Calculated properties

[HSE] olivine lithium iron(II) phosphate: static dielectric constant = 8.8
[rVV10] wolframite indium orthoniobate: shear modulus (isotropic average) = 61.3 GPa, isotropic modulus of elasticity E = 163 GPa, Poisson's ratio (polycrystalline average) = 0.331, C11 = 234 GPa, C12 = 135 GPa, C13 = 135 GPa
[GGA-PBE] orthorhombic germanium disulphide (remark: it relaxed far from the starting structure): theoretical VBM–CBM gap = 2.23 eV [experiment: GeS2 (phase not stated): band gap 3.4 eV]
[revPBE+D3] rhombohedral bismuth(III) iodide: unit-cell edge length a = 7.457 angstrom, c-axis length = 20.425 angstrom [experiment: a = 7.525, c = 20.703 Å (trigonal layered)]
[DFT-LDA] Cu (space group Fm-3m): unit-cell edge length a = 3.518 angstrom [experiment: a = 3.61 Å (cubic)]
[r2SCANh] α-titanium carbosilicide: shear modulus (isotropic average) = 155 GPa, isotropic modulus of elasticity E = 371 GPa, Poisson's ratio (polycrystalline average) = 0.193, C11 = 398 GPa, C12 = 95.4 GPa, C13 = 108 GPa [experiment: shear modulus 133 GPa (approximate), Young's modulus 320 GPa, Poisson's ratio 0.2 (polycrystal)]
[B3LYP] rutile-type osmium(IV) oxide: atomic volume = 11.1 A^3/atom [experiment: volume 10.75 Å³/atom (diffraction)]
[vdW-DF3-opt2] cubic Laves phase Rh2Sm: unit-cell edge length a = 7.544 angstrom [experiment: a = 7.539 Å (MgCu2 type)]
[DFT-LDA] zinc telluride (space group F-43m): shear modulus (isotropic average) = 26.2 GPa, isotropic modulus of elasticity E = 68.0 GPa, Poisson's ratio (polycrystalline average) = 0.295, C11 = 78.0 GPa, C12 = 44.0 GPa, C13 = 44.0 GPa [experiment: shear modulus 23.5 GPa, Young's modulus 61.1 GPa, Poisson's ratio 0.3, C11 71.3 GPa (300 K), C12 40.9 GPa (cubic)]
[optB88-vdW] cubic caesium tin chloride: unit-cell edge length a = 5.561 angstrom [experiment: a = 5.589 Å (powder XRD)]
[PBE+D3] B1 argentous fluoride: E_form = -0.87 eV atom⁻¹ [experiment: formation enthalpy -48.5 kcal/mol (NaCl type, 298 K)]
[RPBE] BaFe12O19 (space group P63/mmc): theoretical minimum direct energy gap = 0.52 eV
[optB88-vdW] orthorhombic aluminium tungstate: atomic volume = 15.6 A^3/atom
[r2SCAN+D3] Heusler GaNbNi2: E_form = -0.38 eV atom⁻¹
[r2SCAN+rVV10] columbite-type magnesium metaniobate: atomic volume = 11.2 A^3/atom [experiment: volume 11.31 Å³/atom (diffraction)]
[GGA-PBE] AlB2-type scandium diboride: E_form = -0.84 eV atom⁻¹ [experiment: formation enthalpy -63.3 kcal/mol, or -0.915 eV/atom (298 K)]